r²SCAN run on α-GeTe [R3m], (112̄0) biaxial strain, ε = +1.6% finished: calculated band gap = 0.49 eV; vs experiment: unstrained GeTe (R3m): optical gap 0.8 eV (crystalline, approximate absorption edge, probably Burstein-shifted above the true gap)
r²SCAN run on Ga₂TeSe, two-dimensional crystal finished: calculated band gap = 1.71 eV
GW (G0W0 from PBE) run on SnGeS2 [Pmn21], +4.5% shear strain between [001] and [010] finished: calculated band gap = 0.98 eV
GGA-PBEsol run on orthorhombic HfTiO₄ [P2₁2₁2] finished: calculated band gap = 2.72 eV; vs experiment: HfTiO4 (orthorhombic, Pbcn): optical gap 3.42 eV (film, annealed, indirect allowed transition, XPS Hf:Ti 0.38:0.62, optical absorption)
DFT-LDA run on orthorhombic Li₂CoCl₄ [Cmmm], (001) biaxial strain, ε = -4.5% finished: calculated band gap = 0.00 eV
GGA-PBEsol run on YScO3 [P3m1] finished: calculated band gap = 3.62 eV; vs experiment: YScO3 (amorphous): band gap 6.0 eV (film)
GW (G0W0 from LDA) run on K2NaCl3 [P-3m1] finished: calculated band gap = 8.04 eV
HSEsol run on tetragonal CdAlGaS₄ [I4̄] finished: calculated band gap = 3.47 eV
HSE06@PBE run on monoclinic LaLuTa₂O₈ [P2] finished: calculated band gap = 5.96 eV
PBE0@PBE run on tetragonal CdZn₂S₃ [I4̄m2] finished: calculated band gap = 3.28 eV
PBE0 run on wurtzite SiC finished: calculated band gap = 3.92 eV; vs experiment: band gap 3.3 eV (2H, 298 K, indirect, approximate)
rev-vdW-DF2 run on WMo3Te8 [Imm2] finished: calculated band gap = 0.73 eV
PBE0@PBE run on HfZrO4 [P21/c] finished: calculated band gap = 6.44 eV
HSE run on tetragonal SrZrO3 [I4/mcm] finished: calculated band gap = 5.16 eV
GW (G0W0 from PBE) run on trigonal GaAl₂N₃ [P3m1] finished: calculated band gap = 3.96 eV; vs experiment: GaAl2N3 (alloy, P63mc): band gap 4.87 eV (film, optical transmittance and reflectance)
r²SCAN run on monoclinic HgZn₃S₂Se₂ [Cm], under uniaxial strain of +1.5% in the [100] direction, other dimensions fixed finished: calculated band gap = 0.84 eV